Calculations on Ba2Sr2GeTe2 in Fdd2 with r2SCAN+rVV10 yield a total magnetic moment per atom of 0.0 μB per atom.

As measured, Cu3PSe4 (Pmn21) has a band gap of 1.35 eV (optical band gap). With HSE06, we obtain for Cu3PSe4 in I-42m a theoretical band gap of 0.9 eV.